Simulation summary

Q: What does PET-OMat-S (machine-learned potential) give for monoclinic CuNi2Ru3 (space group C2, no. 5)?
A: The V/N is 12.6 Å³ per atom.

Q: What does r2SCAN+D3(BJ) give for a 2D sheet of trigonal BiSF (space group P3m1, no. 156) (3-layer) (remark: doubtful)?
A: The E_vac − E_VBM is 7.25 eV.

Task: estimate the HSE06 result for a nitrogen-on-carbon substitution (next to 6 V) in trigonal TaVCSi (space group P-3m1, no. 164) (site fraction 1/8).
Answer: average DOS within approximately ±0.4 eV of the Fermi level 0.327 states/eV per atom

Q: What does PBEsol give for tetragonal Ni3Pt4Fe (space group I4/mmm, no. 139)?
A: The bulk modulus K is 249 GPa.

Experimentally, FeAl (Pm-3m) has an ordered moment of 0 μB (for Fe).
Q: What does LDA give for cubic iron monoaluminide (space group Pm-3m, no. 221)?
A: The average DOS within approximately ±0.4 eV of the Fermi level is 1.263 states/eV per atom, the spin polarization P close to the Fermi level is -45.05 % and the highest spin moment of any atom is 0.620 μ_B.

Q: What does PBEsol give for Nb2W3Si3C8 (space group P3m1)?
A: The formation energy per atom is 0.27 eV/atom.

Q: What does r2SCAN give for a neutral Cs vacancy (4-fold site) in Cs4NiAs2 (space group R-3m) (28-atom cell)?
A: The net spin magnetization integrated over the cell is 7.001 μ_B and the highest spin moment of any atom is 1.004 μ_B.

Q: What does HSE06 give for the (110) surface of TaZn8 (space group I4/mmm) (11.6 Å film) (remark: doubtful: it includes the strain energy of another functional's geometry)?
A: The γ_surf is 0.87 J m-2.

Q: What does r2SCAN+SOC give for an indium-on-gold substitution (site 1 of 2) in orthorhombic AgAu3La2 (space group Fmmm, no. 69) (site fraction 1/18) (remark: doubtful: it includes the strain energy of another functional's geometry)?
A: The substitutional energy is 0.16 eV.

Task: estimate the r2SCAN result for orthorhombic Cu5Au3 (space group Cmmm, no. 65).
Answer: lattice parameter a 7.483 angstrom, lattice constant b 7.700 angstrom and c lattice constant 3.840 angstrom

Task: estimate the PBEsol result for Te substituting for Cl in a sheet of ScOCl (1 in 8) (remark: doubtful).
Answer: electron affinity χ 6.08 eV

Task: estimate the PET-MAD-S 1.6 (machine-learned potential) result for a neutral potassium vacancy (site 1 of 2) in trigonal Nb2HfK3O9 (space group P-3m1, no. 164) (30-atom host supercell, chemical potentials taken from the elemental phases).
Answer: E_form 5.22 eV

Q: What does vdW-DF-C09 give for the (110) surface of SrCaSi (space group F-43m) (12.9 Å film)?
A: The E_vac − E_VBM is 2.43 eV.

Q: What does HSE06 give for hexagonal CuNiMo (11-20) (space group P-6m2, no. 187) (4.1 Å slab) (remark: doubtful: it includes the strain energy of another functional's geometry)?
A: The γ_surf is 2.28 J m-2.

Q: What does PBEsol give for a neutral phosphorus vacancy (next to 1 Ga and 3 In) in orthorhombic GaIn5P6 (space group C222, no. 21) (simulation box of 24 atoms) (remark: doubtful)?
A: The net spin magnetization integrated over the cell is 0.334 μ_B and the highest spin moment of any atom is 0.038 μ_B.

Q: What does rVV10 give for a 2D sheet of monoclinic ZrHf3S2Se6 (space group Pm, no. 6) (2-layer)?
A: The cleavage energy is 0.40 J m-2.